Simulation summary

Formula; Space group; Case; Functional; Remark; Formation energy [eV per atom]; experiment
Au3PdSr2Ge4; I212121, #24; -; PET-OMat-S (machine-learned potential); -; -0.55; -
NaAsF4; Cmcm; -; LDA; doubtful: it includes the strain energy of another functional's geometry; -2.47; -
TiHfSi2; Cmmm, #65; -; PET-OMAD-S (machine-learned potential); -; -0.55; -
InTi; P4/mmm, #123; -; MACE-MPA-0 (machine-learned potential); -; -0.16; -
NbBiO2; R-3m, #166; -; PBEsol; -; -1.61; -
W4S5Se3; Pm; Pm order with 40% unlike pairs; PBE+D3(BJ); -; -0.79; -
Mg4PbP2Bi2; P4/mmm, #123; -; PBEsol; -; -0.16; -
MnAgK2F6; Fm-3m, #225; -; PBEsol; -; -2.32; -
Sn8CaBa7O24; Pm-3m, #221; -; PBEsol; doubtful: it includes the strain energy of another functional's geometry; -2.32; -
CuWSe4; P-1; -; PBE; -; -0.09; -
BaZnF4; R-3m; -; PET-MAD-S 1.6 (machine-learned potential); -; -3.21; -
PbHgO3; R32, #155; -; r2SCAN+D3(BJ); doubtful: it includes the strain energy of another functional's geometry; -0.74; -
copper indium sulfide (CuInS2); R-3m, #166; -; PBEsol; -; -0.37; CuInS2 (I-42d): formation enthalpy -221.7 kJ/mol, or -0.5744 eV/atom
InLa6Mg; P4/mmm, #123; -; PET-OMAD-S (machine-learned potential); -; -0.25; -
TaHf; R-3m, #166; -; PBE; -; 0.17; -
ZnCdSSe; P3m1, #156; -; MACE-MPA-0 (machine-learned potential); -; -0.65; -
V5MoNaO15; Cm, #8; -; PBE+U; -; -2.29; -
TaW3S2Se6; P3m1, #156; -; PBE+D3(BJ); -; -0.70; -
TiZr2O6; P-3m1, #164; -; LDA; doubtful: it includes the strain energy of another functional's geometry; -3.70; -
Sn2AuPt; P-3m1, #164; -; PET-OMat-S (machine-learned potential); -; -0.38; -
InScN2; P3m1, #156; -; PBE; -; -0.78; -
MgGeZn2O4; Ima2, #46; -; PBEsol; -; -1.53; -
low cristobalite (silica); -; -; PBE; -; -2.81; formation enthalpy -909.5 kJ/mol (α-cristobalite, 298 K)
SbVSe4; P63/mmc, #194; -; vdW-DF-C09; doubtful: it includes the strain energy of another functional's geometry; -0.31; -
GaInAl2O6; P-6m2, #187; -; PBEsol; -; -2.11; -
Ca4SnBi; P4mm; -; WC; doubtful: it includes the strain energy of another functional's geometry; -0.67; -
niobium oxytribromide (NbOBr3); C2/m, #12; -; r2SCAN; doubtful: it includes the strain energy of another functional's geometry; -1.67; NbOBr3 (phase not stated): formation enthalpy -179.3 kcal/mol (298 K)
Pb3GeTe4; P4/mmm; -; r2SCAN; -; -0.34; -
MnPbCl6; R3; -; LDA; doubtful: it includes the strain energy of another functional's geometry; -1.11; -
cubic perovskite barium ruthenate; -; -; PBE; -; -1.74; -
zirconium silicate (ZrSiO4); P-4m2, #115; -; PBE; doubtful: it includes the strain energy of another functional's geometry; -2.53; ZrSiO4 (zircon, I41/amd): formation enthalpy -2033.4 kJ/mol (298 K)
CrCdSi; C2, #5; -; PBE; doubtful: it includes the strain energy of another functional's geometry; 0.26; -